Q: What does r²SCAN+rVV10 give for monoclinic K₃BCl₆ [C2/m]?
A: The cell volume per atom is 28.9 Å³ per atom.

Task: estimate the r²SCAN+rVV10 result for monoclinic Rb₂CuBr₆ [C2/c].
Answer: magnetic moment 0.00 μB per atom

Q: What does HSE06 give for pyrochlore cadmium osmate?
A: The computed direct band gap is 1.66 eV and the density is 9.03 g/cm3.
In the lab, it shows a smallest direct gap of 0.16 eV (pyrochlore, 0 K, optical conductivity).

Q: What does PBE give for tetragonal BiOF (bismuthyl fluoride) [P4mm]?
A: The cell volume per atom is 16.2 Å³ per atom.
Experiment gives BiOF (P4/nmm) a volume of 14.66 Å³/atom (diffraction).

Task: estimate the PBE result for LiW2CN2 [P63/mmc].
Answer: magnetic moment 0.00 μB per atom

Q: What does r²SCAN+U give for monoclinic Ni₂O₃ (dinickel trioxide) [C2/m]?
A: The density is 5.74 g/cm3 and the density of states at the Fermi level is 0.035 per eV per atom.
As measured, Ni2O3 (phase not stated) has a density of 4.83 g/cm³.

Task: estimate the PBE result for rhombohedral K₄BeAs₂ [R-3m].
Answer: formation energy from the elements -0.42 eV/atom

Task: estimate the HSE06 result for tetragonal BaSO₄ (barium sulphate) [I4₁/amd].
Answer: cell volume per atom 14.5 Å³ per atom
Experimentally, BaSO4 (Pnma) has a volume of 14.44 Å³/atom (293 K, diffraction).

Task: estimate the r²SCANh result for zinc-blende cadmium(II) sulfide [F-43m].
Answer: cell volume per atom 25.3 Å³ per atom
Experimentally, it has a volume of 24.81 Å³/atom (diffraction).

Task: estimate the r2SCAN result for cubic PaHfRh₂ [Fm-3m].
Answer: maximum atomic magnetic moment μ_max 0.47 Bohr magnetons, saturation magnetisation μ_0M_s 0.13 T, magnitude of the spin polarization at the Fermi level 41 % and energy of the lowest non-ferromagnetic order relative to the ferromagnetic state 10.3 meV per magnetic atom

Q: What does r2SCAN give for orthorhombic Zr₃Rh₅ [Cmcm]?
A: The computed band gap is 0.00 eV.

Q: What does r2SCAN give for CsKGe2I6 [Fm-3m] (no spin)?
A: The formation energy from the elements is -0.86 eV/atom.

Q: What does r2SCAN give for U3BC2 [C2/m]?
A: The formation energy from the elements is -0.29 eV/atom.

Q: What does r2SCAN give for rhombohedral Na₂Mn₅As₄ [R-3m] (remark: the magnetic order is undecided)?
A: The maximum atomic magnetic moment μ_max is 4.41 Bohr magnetons, the saturation magnetisation μ_0M_s is 0.26 T and the energy of the lowest non-ferromagnetic order relative to the ferromagnetic state is -315.1 meV per magnetic atom.

Q: What does HSE06 give for rutile PdF2 [P42/mnm]?
A: The computed band gap is 3.20 eV.

Task: estimate the r2SCAN result for orthorhombic ScPtGa₄ [Cmcm] (treated as non-magnetic).
Answer: bulk modulus K 107 GPa